First-principles data

Within PW91, Li3PbGaTe4 (space group P-43m) is found to have a formation energy of -0.53 eV/atom.
Within DFT (PBE), TbMoFe11 (space group Imm2) is found to have a formation energy of -0.01 eV/atom.
ScN (space group P63mc, hexagonal) (using the InN cell parameters) was studied in HSE03, where its calculated bandgap equals 3.80 eV. When unstrained ScN (Fm-3m) is measured, the band gap is 0.9 eV.
Within DFT (PBE), Bi2PbTe4 (space group I-4m2, tetragonal) is found to have a volume of 37.2 Å^3/atom.
Within PET-OMat-S+D3(BJ) (machine-learned potential), CuAgF4 (space group P21/c, monoclinic) is found to have a volume of 13.0 Å^3/atom.
Within GW (G0W0@PBEsol), ScGaAl2N4 (space group Pm) is found to have a calculated bandgap of 4.26 eV.
Ta2Si (space group I4/mcm, tetragonal) (ε_biax = +1.5% in the (100) plane) was studied in DFT (PBEsol), where its volume equals 16.1 Å^3/atom.
Within r2SCAN meta-GGA, delafossite CuAlO2 (space group R-3m) is found to have a relative energy vs. the P3m1 polymorph of -486.3 meV per atom.
Zn2HgCd3S6 (space group Cm, monoclinic) was studied in HSE06@PBE, where its calculated bandgap equals 1.88 eV.
Within optB88-vdW, GaAl2In5Se8 (space group C2, monoclinic) (remark: doubtful: it includes the strain energy of another functional's geometry) is found to have a formation energy of -0.62 eV/atom.
pyrochlore AgTaO3 (space group Fd-3m) was studied in r2SCAN+D3(BJ), where its volume equals 14.0 Å^3/atom. Experimentally, AgTaO3 (R3c) has a volume of 12.10 Å³/atom (diffraction).
BiPdY (space group F-43m, cubic) (using the YNiBi cell parameters) was studied in DFT-LDA, where its polycrystalline shear modulus in the Voigt-Reuss-Hill approximation equals 61.36 GPa, its VRH Young's modulus equals 163.2 GPa, its elastic constant C11 equals 241.5 GPa, its elastic constant C12 equals 119.0 GPa and its elastic constant C44 equals 61.43 GPa.
Within DFT-LDA, Al4NiRhMo2 (space group R-3m, rhombohedral) is found to have a volume of 13.4 Å^3/atom.
Ni2CaP2 (space group I4/mmm, tetragonal) was studied in DFT (PBE), where its volume equals 14.5 Å^3/atom.
AgCoCa2 (space group P4/mmm, tetragonal) (ε_biax = -2% in the (001) plane) was studied in DFT (PBEsol), where its avg. Fermi velocity v_F equals 2.910 10⁵ m/s, its highest spin moment of any atom equals 0.333 μB, its strain energy E_s equals 1.973 meV per atom and its average in-plane normal stress (+ tensile, − compressive) equals -0.346 GPa.
Within TPSS, pyrite-type PdSe2 (ε_biax = +1.5% in the (110) plane) is found to have a density of electronic states g(E) within roughly 0.4 eV on either side of the Fermi level of 0.586 states/eV per atom.
Within DFT (PBE), Co4CdCaO8 (space group F-43m, cubic) (under an applied pressure of 20 GPa) is found to have a volume of 9.8 Å^3/atom.
Within revTPSS, Ga2La (space group P6/mmm, hexagonal) is found to have a density of electronic states g(E) within roughly 0.2 eV on either side of the Fermi level of 0.533 states/eV per atom and an avg. Fermi velocity v_F of 4.793 10⁵ m/s.
Within DFT (PBEsol), IrPtGe2 (space group Pmc21, orthorhombic) (ε_biax = -1.6% in the (001) plane) is found to have a unit-cell parameter a of 3.616 Å, a cell length b of 6.081 Å, a c-axis length of 5.618 Å, a density ρ of 14.32 g/cm^3, a ⟨d_NN⟩ of 2.461 Å and a minimum first-shell coordination distance d_min of Ir of 2.456 Å.
HfWO5 (space group Cm) was studied in DFT (PBE) (remark: doubtful), where its hole effective mass (harmonic mean over directions) equals 3.220 mₑ.
wurtzite ZnS (starting from the wurtzite structure) was studied in DFT-LDA (remark: doubtful: it includes the strain energy of another functional's geometry), where its relative energy vs. the P63mc polymorph equals 2.63 meV per atom.
PtNiGeSi (space group Pm) was studied in PET-OMat-S (machine-learned potential), where its volume equals 14.5 Å^3/atom.
rhombohedral perovskite NbKO3 was studied in DFT (PBEsol), where its unit-cell parameter a equals 5.657 Å, its c-axis length equals 6.946 Å, its density ρ equals 4.659 g/cm^3, its ⟨d_NN⟩ equals 2.073 Å, its minimum first-shell coordination distance d_min of Nb equals 1.902 Å and its distance from niobium to the furthest atom in its first coordination sphere equals 2.111 Å. Experiment gives NbKO3 (orthorhombic, Amm2) a density of 4.617 g/cm³.
A freestanding sheet of Mg2CaI6 was studied in PW91 (remark: doubtful: it includes the strain energy of another functional's geometry), where its formation energy equals -1.42 eV/atom.
Within GFN1-xTB (tight binding), PbGe5C2 (space group P3m1, trigonal) (under an applied pressure of 1 GPa) is found to have a density of electronic states g(E) within roughly 0.4 eV on either side of the Fermi level of 0.176 states/eV per atom.
Within DFT-LDA, Sb4Se3Te3 (space group Pm, monoclinic) (-3% axial strain along [100] at fixed cross-section) is found to have a strain energy E_s of 5.015 meV per atom and a tension-positive uniaxial stress of -1.901 GPa.
Within PBE+D3(BJ), ZrSSe (space group P-3m1) is found to have an incompressibility of 42 GPa.
AlBN2 (space group Pmc21, orthorhombic) (+3% axial strain along [100] at fixed cross-section) was studied in r2SCAN meta-GGA (remark: doubtful), where its electron effective mass equals 0.46 mₑ.
WNbS2Se2 (space group P-6m2, hexagonal) (ε_biax = +1% in the (0001) plane) was studied in r2SCAN meta-GGA, where its density of electronic states g(E) within roughly 0.2 eV on either side of the Fermi level equals 0.426 states/eV per atom.
Within DFT (PBE), SnMg2SiO6 (space group R3, rhombohedral) is found to have an electron effective mass of 0.37 mₑ.
Within DFT-LDA, HfWS2Se2 (space group P3m1, trigonal) (remark: doubtful: it includes the strain energy of another functional's geometry) is found to have a formation energy of -1.08 eV/atom.
Sn2ZnCdO6 (space group R3, rhombohedral) (ε_biax = -2.4% in the (0001) plane) was studied in HSE06@PBE, where its calculated bandgap equals 2.84 eV.